Calculated properties

Crystal & Symmetry & System & Theory & Remark & Result & lab value \\
\hline
FePt$_{4}$Pd$_{3}$ & I4/mmm, tetragonal & - & r2SCAN+SOC & - & D(E) averaged from about 0.2 eV below to about 0.2 eV above E$_{F}$ 0.850 states/eV per atom; max. atomic spin moment m$_{s}$ 3.474 μB; largest magnitude of the atomic orbital moment μ$_{L}$ 0.067 μB & - \\
SnGe$_{5}$ & P2$_{1}$/m, monoclinic & (001)-plane biaxial strain: +1.5% & r2SCAN+SOC & - & D(E) averaged from about 0.4 eV below to about 0.4 eV above E$_{F}$ 0.048 states/eV per atom & - \\
Na$_{2}$ZnSiSe$_{4}$ & I-4, tetragonal & pressure: 4 GPa & vdW-DF & - & direction-averaged hole mass m$_{h}$ (harmonic mean) 0.512 m_e & - \\
Rh$_{6}$ZnPt & Cmmm, orthorhombic & - & HSE06 & - & V/N 13.7 Å3/atom & - \\
In4TeSeS2 & P1 & - & r2SCAN+D3(BJ) & - & V/N 29.9 Å3/atom & - \\
GaAl$_{5}$As$_{6}$ & Pmm2, orthorhombic & +2.4% biaxial strain parallel to (001), zero out-of-plane strain & PBEsol & - & strain energy per atom 12.49 meV atom⁻¹; average in-plane stress (tensile positive) 3.511 GPa & - \\
Ir2Pd2CoNi3Si4 & Fmm2 & Fmm2 order & HSE06 & - & D(E) averaged from about 0.4 eV below to about 0.4 eV above E$_{F}$ 0.334 states/eV per atom & - \\
MgScTi4Ni6 & I4/mmm & - & WC & - & calculated VBM–CBM gap 0.00 eV & - \\
Cu$_{2}$HgSiS$_{2}$Te$_{2}$ & Fmm2, orthorhombic & - & SG4 & - & V/N 22.8 Å3/atom & - \\
Ga2AlTe4 & Aem2 & - & PET-OMat-S (machine-learned potential) & - & formation energy from the elements -0.30 eV atom⁻¹ & - \\
BrI & Cmcm, orthorhombic & optimized starting from the Cmc2_1 phase & rev-vdW-DF2 & doubtful & V/N 36.8 Å3/atom & - \\
BaCa3O4 & Pm-3m & on the lattice of SrCa3O4 & WC & - & bulk modulus K 147 GPa & - \\
BaPbTi$_{2}$O$_{6}$ & Amm2, orthorhombic & pressure: 20 GPa & PBEsol & without LO-TO splitting & highest-frequency Γ mode without LO–TO splitting 798 cm⁻¹ & - \\
WIn$_{8}$ & I4/mmm, tetragonal & - & SG4 & - & V/N 22.7 Å3/atom & - \\
LaCu$_{5}$ & F-43m, cubic & - & r2SCAN & - & D(E) averaged from about 0.2 eV below to about 0.2 eV above E$_{F}$ 0.490 states/eV per atom & - \\
Ta$_{2}$Ir & I4/mmm, tetragonal & ε_[001] = -1%, uniaxial & r2SCAN & - & V/N 16.8 Å3/atom & - \\
LuNiGa2 & Cmcm & - & AM05 & doubtful: the average over energy may be far from the value at the Fermi level itself, and can even change the other way & D(E) averaged from about 0.2 eV below to about 0.2 eV above E$_{F}$ 0.374 states/eV per atom & - \\
AuCoS2 & P2/c & - & PET-OMat-S (machine-learned potential) & - & lowest optical phonon frequency at Γ (imaginary shown as negative) 53.99 cm⁻¹ & - \\
Cd$_{2}$Zn$_{4}$STe$_{2}$Se$_{3}$ & Cm, monoclinic & (001)-plane biaxial strain: -2% & HSE06 & - & calculated minimum direct band gap 1.798 eV; strain energy per atom 7.749 meV atom⁻¹; average in-plane stress (tensile positive) -2.226 GPa & - \\
BeZnPb$_{2}$As$_{4}$ & C2, monoclinic & - & r2SCAN & - & density ρ 6.553 g cm⁻³; mean nearest-neighbor separation 2.412 angstrom & - \\
C$_{9}$Fe$_{3}$O$_{9}$Te$_{2}$ & P-1, triclinic & - & rMS-RPBEl & doubtful & direction-averaged hole mass m$_{h}$ (harmonic mean) 3.848 m_e & - \\
AgGeSeF & P4/nmm, tetragonal & - & PET-MAD-S 1.6 (machine-learned potential) & - & V/N 17.6 Å3/atom & - \\
Pt$_{7}$Ni & Fm-3m, cubic & antiferromagnetic order between adjacent (001) planes & BEEF-vdW & - & D(E) averaged from about 0.4 eV below to about 0.4 eV above E$_{F}$ 1.530 states/eV per atom; max. atomic spin moment m$_{s}$ 0.660 μB & - \\
FeTi2Ga2 & P4/mbm & -1.5% biaxial strain in the (001) plane & r2SCAN & - & D(E) averaged from about 0.2 eV below to about 0.2 eV above E$_{F}$ 0.562 states/eV per atom; degree of spin polarisation around E$_{F}$ 7.24 %; max. atomic spin moment m$_{s}$ 2.604 μB & - \\
MnB4 & Immm & +2.4% biaxial strain in the (100) plane & PBEsol & - & V/N 7.5 Å3/atom & unstrained MnB4 (C2/m): volume 7.33 Å³/atom (diffraction) \\
PdCl$_{2}$ & Pa-3, cubic & - & LDA & - & D(E) averaged from about 0.4 eV below to about 0.4 eV above E$_{F}$ 0.620 states/eV per atom & - \\
Ta3Zn & Pm-3n & on the lattice of Ta3Au & PET-MAD-S 1.6 (machine-learned potential) & - & bulk modulus K 131 GPa & - \\
BeMgO$_{2}$ & I-42d, tetragonal & - & HSE06 & - & calculated minimum direct band gap 6.530 eV & - \\
Ba$_{6}$Mn$_{2}$N$_{6}$O & R-3, rhombohedral & - & MS-PBEl & - & magnetic moment per atom 0.13 μB per atom & - \\
C6H22Br4N2Sn & P-1 & - & rVV10 & - & direction-averaged hole mass m$_{h}$ (harmonic mean) 2.229 m_e; G$_{VRH}$ 5.70 GPa; E$_{VRH}$ 15.05 GPa; Poisson's ratio (Hill) 0.319 & - \\
Be$_{3}$Zn$_{3}$SeTe$_{5}$ & P3m1, trigonal & - & MACE-MPA-0 (machine-learned potential) & - & lowest optical phonon frequency at Γ (imaginary shown as negative) 27.73 cm⁻¹ & - \\
BiSbSe2Te & P3m1 & - & vdW-DF3-opt2 & - & V/N 30.5 Å3/atom & - \\